First-principles data

crystal, space group, case, method, remark, result, experiment
SSeW, "P-6m2, No. 187", "neutral vacancy on the selenium sublattice (V_{Se}), 24-atom simulation cell", GFN1-xTB (tight binding), -, calculated largest energy gap near the Fermi level 0.367 eV; calculated energy of the lowest unoccupied state relative to the highest occupied state 0.367 eV, "SSeW (P3m1): optical gap = 1.9 eV (film, 1 layer, 0 K, photoluminescence)"
chalcopyrite AgGaS2, "I-42d, No. 122", "neutral vacancy on the sulfur sublattice (V_{S}), 32-atom simulation cell", DFT (PBEsol), -, calculated largest energy gap near the Fermi level 0.958 eV; calculated energy of the lowest unoccupied state relative to the highest occupied state 0.958 eV, undoped AgGaS2 (I-42d): band gap = 2.75 eV (298 K)
LaYAl2O6, R32, "Pb substituting for Al, 1 in 8", HSE06@PBE, doubtful, calculated largest energy gap near the Fermi level 3.005 eV, -
Hf3Ge3N8, R3, "C substituting for N (next to 3 Ge), 1 in 16", HSE06@PBE, -, calculated largest energy gap near the Fermi level 2.104 eV; calculated energy of the lowest unoccupied state relative to the highest occupied state 2.104 eV; total spin magnetic moment of the cell 1 Bohr magnetons; maximum atom-resolved spin moment 0.258 Bohr magnetons, -
MgO4Zn3, "Cm, No. 8", "ε_biaxial = -2.4%, strain plane (11-20)", PBEsol+U, -, calculated largest energy gap near the Fermi level 1.305 eV; calculated energy of the lowest unoccupied state relative to the highest occupied state 1.305 eV, "Mg0.25Zn0.75O (alloy, wurtzite, P63mc): band gap = 3.8 eV (film, 300 K, optical absorption)"
Bi3S2SbTe4, "Cm, No. 8", -, PBE0@PBE, -, calculated largest energy gap near the Fermi level 1.510 eV; calculated energy of the lowest unoccupied state relative to the highest occupied state 1.510 eV, -
Ag4Na4SSeTe2, "I4mm, No. 107", -, HSE06@PBE, -, calculated largest energy gap near the Fermi level 0.951 eV; calculated energy of the lowest unoccupied state relative to the highest occupied state 0.951 eV, -
InGaAl2O6, R3, -, HSE06@PBE, -, calculated largest energy gap near the Fermi level 4.658 eV; calculated energy of the lowest unoccupied state relative to the highest occupied state 4.658 eV, -